Calculated properties

monoclinic Ni2CoMoO6 (space group Pc, #7) was studied in r2SCAN+U, where its calculated band gap equals 1.8 eV.

CrSi (chromium monosilicide) (space group P2$_{1}$3) was studied in DFT (r2SCAN) (remark: the magnetic order is undecided), where its max. atomic moment equals 2.04 μ_B, its saturation magnetisation μ_0M_s equals 0.28 T, its magnitude of the spin polarisation P at the Fermi energy equals 6 % and its E(lowest non-FM order) − E(FM) equals -21 meV per magnetic atom.

TmFePd6 (space group Fm-3m) was studied in DFT (r2SCAN), where its bulk modulus equals 163 GPa.

Within DFT (r2SCAN), Ag$_{3}$InHfO$_{5}$ (space group P2/c) is found to have a magnetization M of 0.0 μB per atom.

La3AgO5 (space group P21/m) was studied in DFT (r2SCAN), where its theoretical density equals 6.25 g cm⁻³, its E$_{compound}$ − E$_{competing}$ phases equals 42 meV/atom and its energy of cohesion equals 6.27 eV atom⁻¹.

Ta$_{7}$S$_{12}$ (space group C2/m) was studied in r2SCAN+rVV10, where its formation energy from the elements equals -1.2 eV atom⁻¹.

K2Ba2OTe2 (space group I4/mmm) was studied in DFT (r2SCAN), where its magnetization M equals 0.0 μB per atom.

YFeScCrN4 (space group Cm) was studied in DFT (r2SCAN), where its volume equals 11 Å³/atom.

Within DFT (r2SCAN), the (110) surface of MnGa3As4 (space group P-43m) is found to have an E$_{surf}$ of 0.7 J/m².

Within r2SCAN+rVV10, ZnRh2SnO6 (space group Pca21) is found to have a formation energy from the elements of -1.4 eV atom⁻¹.

Within DFT (r2SCAN), In2Ge (space group I-4m2) is found to have a magnetization M of 0.0 μB per atom.

Within DFT (r2SCAN), Nb$_{2}$VGa (space group P4$_{2}$/mmc) is found to have a volume of 16 Å³/atom.

SrCoSb$_{2}$S$_{5}$ (space group P2$_{1}$2$_{1}$2$_{1}$) was studied in DFT (r2SCAN), where its formation energy from the elements equals -0.8 eV atom⁻¹.

Cs$_{4}$SiTe$_{4}$ (space group P$\bar{4}$3n) was studied in SCAN, where its volume equals 49 Å³/atom. In experiments on it, the volume is 47.64 Å³/atom (293 K, diffraction).

Within hybrid DFT (HSE06), K3Mg4Ga4(NO)F24·H2O (space group P1) is found to have a calculated E$_{g}$ (with SOC) of 3.29 eV.

The (001) face of V$_{2}$O$_{5}$ (vanadium(V) oxide) (space group C2/m) was studied in DFT (r2SCAN), where its E$_{surf}$ equals 0.0 J/m².

Within r2SCAN+DMFT at 600 K with a fixed double counting, paramagnetic, Ru2WO6 (space group P-421m) (double counting: fixed, bands: r2scan, kelvin: 600) is found to have a gap in the paramagnetic DMFT spectral function of 0.0 eV, a maximum single-axis long-lived local moment of the paramagnetic phase from DMFT of 0.60 μ_B and a maximum DMFT instantaneous local moment √⟨m_z²⟩ of 1.44 μ_B.

Within DFT (r2SCAN), SrRu$_{2}$S$_{5}$ (space group Pmn2$_{1}$) is found to have a magnetization M of 0.0 μB per atom.

Within r2SCAN+rVV10, the (111) surface of Ba2HgSn (space group Fm-3m) is found to have an E$_{vac}$ − E$_{VBM}$ of 2.4 eV.

Hf$_{2}$Mn$_{4}$InGa$_{2}$C$_{3}$ (space group Cmcm) (double counting: fixed, bands: r2scan, kelvin: 600) was studied in r2SCAN+DMFT at 600 K with a fixed double counting, where its magnetic-ion contribution to the states at the poorer edge of the DMFT gap (0 if there is no gap or a wide band sets it) equals 0.00 %.

Within r2SCAN+U+rVV10, BiTiO$_{3}$ (space group P4mm) is found to have a formation energy from the elements of -2.3 eV atom⁻¹.

Within r2SCAN+rVV10, Rb$_{2}$SrMn$_{4}$P$_{4}$ (space group R$\bar{3}$m) is found to have a formation energy from the elements of -0.7 eV atom⁻¹.

Within r2SCAN+rVV10, Cs$_{9}$TaAs$_{8}$I$_{6}$ (space group P4) is found to have a volume of 44 Å³/atom.

Cs$_{3}$(TeO$_{3}$)Cl (space group P3m1) was studied in r2SCANh, where its calculated lowest direct bandgap equals 5.08 eV, its calculated E$_{g}$ (with SOC) equals 4.87 eV, its theoretical density equals 3.72 g cm⁻³ and its E$_{compound}$ − E$_{competing}$ phases equals 90 meV/atom.